First-principles data

HSE03 gives molybdenum mononitride (I4/mmm) (at the lattice parameters of CrN) a N(E) within ~0.4 eV of E$_{F}$ of 0.597 states/eV per atom and a max. Γ phonon freq. (computed cell) of 549.9 1/cm.
PBEsol gives Zn$_{4}$MgSSe$_{4}$ (I-4m2) (+2% [001] uniaxial strain, lateral dimensions fixed) (remark: without LO-TO splitting) a highest optical phonon frequency at Γ of 335 1/cm.
r2SCAN predicts that Al$_{2}$Ga$_{2}$N$_{3}$P (Cmm2) ((001) biaxial strain, ε = +0.5%) has a lowest Γ-point phonon frequency excluding acoustic modes (imaginary reported as negative) of 154.6 1/cm.
GFN1-xTB (tight binding) gives alpha-dititanium trioxide an average volume per atom of 9 Å3/atom. In the lab, it shows a volume of 10.53 Å³/atom (diffraction).
r2SCAN predicts that Zn$_{2}$Si$_{2}$P$_{3}$As (C2) has a unit cell dimension a of 11.87 Å, a lattice parameter b of 5.424 Å, a c lattice constant of 5.442 Å, a density ρ of 3.774 g/cm^3, an average nearest-neighbor distance of 2.294 Å and a conventional unit-cell parameter β of 117.0 deg.
r2SCAN+SOC gives HfPd (Pmma) (remark: doubtful: it includes the strain energy of another functional's geometry) a ΔH$_{f}$ of -0.6 eV atom⁻¹. Experiment gives HfPd (Cmcm) a formation enthalpy of -134.8 kJ/mol (high-temperature mixing calorimetry at 1400 K).
PBEsol predicts that AgBa$_{2}$LiP$_{2}$ (P-6m2) has a hole conductivity effective mass (directional harmonic mean) of 0.157 m₀, a VRH shear modulus G of 34.02 GPa, a Hill-averaged Young's modulus of 83.51 GPa, a c$_{11}$ of 107.3 GPa and a c$_{12}$ of 28.97 GPa.
B1WC gives ZnMg$_{3}$STe$_{3}$ (R3m) a calculated minimum direct band gap of 2.283 eV.
GFN1-xTB (tight binding) predicts that zinc-blende SiGe ([110] axis strained uniaxially by +1.5%) has a lowest Γ-point phonon frequency excluding acoustic modes (imaginary reported as negative) of 323.8 1/cm.
r2SCAN predicts that TaRuO$_{4}$ (I4$_{1}$md) has a lowest Γ-point phonon frequency excluding acoustic modes (imaginary reported as negative) of 126.0 1/cm.
PBEsol predicts that W3GeSi2 (P4/mmm) has a N(E) within ~0.2 eV of E$_{F}$ of 0.951 states/eV per atom, a Drude plasma energy ħω_p averaged over directions of 6.769 eV, an intraband plasma frequency ω$_{p}$ (E ∥ ab) of 7.277 eV, a Drude plasma energy ħω_p along the c axis of 5.616 eV, a mean ρ$_{0}$ × λ over crystal directions of 5.939 10⁻¹⁶ Ω m² and a ρλ figure of merit for basal-plane transport of 5.223 10⁻¹⁶ Ω m².
r2SCAN gives AlBN$_{2}$ (Pmn2$_{1}$) ((100) biaxial strain, ε = +1%) a strain energy of 3.023 meV/atom and a mean in-plane normal stress in the tension-positive convention of 6.425 GPa.
LDA gives Hf$_{3}$S$_{2}$Se$_{2}$Te$_{2}$ (P3m1) a N(E) within ~0.2 eV of E$_{F}$ of 0.224 states/eV per atom.
rev-vdW-DF2 gives lithium hexachlorohafnate (R-3) (remark: without LO-TO splitting) a highest optical phonon frequency at Γ of 328 1/cm.
r2SCAN predicts that PdCo$_{3}$Ni$_{2}$ (P-6m2) (-1.5% biaxial (11-20) strain at constant perpendicular cell length) (remark: without LO-TO splitting) has a highest optical phonon frequency at Γ of 317 1/cm.
HSE06 predicts that BiVO4 (C2/m) has a lowest Γ-point phonon frequency excluding acoustic modes (imaginary reported as negative) of -90.78 1/cm.
HSE06 predicts that GaYCu$_{2}$S$_{4}$ (I-4) has a calculated minimum direct band gap of 2.687 eV.
r2SCAN gives In$_{2}$Cu$_{3}$Sc$_{2}$ (R-3m) a ΔH$_{f}$ of -0.2 eV atom⁻¹.
SevenNet-l3i5 (machine-learned potential) gives Zn$_{5}$S$_{4}$Se (R3m) a c$_{44}$ of 24.17 GPa, an isotropic Poisson ratio (VRH) of 0.319, a polycrystalline longitudinal sound velocity of 4.974 km/s, a transverse elastic wave velocity in the polycrystal of 2.565 km/s and a θ$_{D}$^el of 310.4 K.
r2SCAN+D4 gives AgCuSiSe$_{3}$ (P2$_{1}$) a ΔH$_{f}$ of -0.3 eV atom⁻¹.
LDA gives SiGeS$_{4}$ (I4$_{1}$/a) a m$_{e}$* of 0.35 m₀.
LDA gives AlB$_{4}$P$_{4}$Sb (Imm2) a N(E) within ~0.2 eV of E$_{F}$ of 0.038 states/eV per atom.
optB88-vdW gives VTl$_{2}$F$_{6}$ (Fm-3m) ([111] axis strained uniaxially by +1.6%) a spin polarisation near the Fermi level of 100 % and a largest local spin magnetic moment μ$_{spin}$ of 0.954 μB.
r2SCAN predicts that rubidium tellurate (I4/mmm) has an average volume per atom of 16 Å3/atom.
OFR2 predicts that SnFeAg$_{2}$S$_{4}$ (Fmm2) has a largest local spin magnetic moment μ$_{spin}$ of 3.103 μB.
r2SCAN predicts that MgCa$_{5}$ (P4/mmm) has a bulk resistivity at room temperature of 12 μΩ cm.
PBEsol gives ScLiC (F-43m) ([111] axis strained uniaxially by -2%) (remark: without LO-TO splitting) a highest optical phonon frequency at Γ of 538 1/cm.
LDA+SOC predicts that Ta$_{2}$V (P-3m1) has a N(E) within ~0.2 eV of E$_{F}$ of 1.548 states/eV per atom and an average v$_{F}$ of 2.939 10⁵ m/s.
rVV10 predicts that MnPtSe$_{4}$ (P2/m) (remark: not the ground state) has an average volume per atom of 22 Å3/atom.
MACE-MPA-0 (machine-learned potential) predicts that CuLiZr$_{4}$ (Cmmm) has a bulk modulus K of 78 GPa.
r2SCAN gives CsSbCl6 (R-3) (-2.4% biaxial strain in the (0001) plane) a lowest Γ-point phonon frequency excluding acoustic modes (imaginary reported as negative) of 49.22 1/cm, a relative permittivity ε$_{r}$ (electronic contribution, averaged over directions) of 2.980, a polarization-averaged long-wavelength refractive index of 1.726 and a refractive index difference n$_{e}$ − n$_{o}$ of 0.014.
r2SCAN gives AgCu2InSe4 (I-42m) a ΔH$_{f}$ of -0.3 eV atom⁻¹.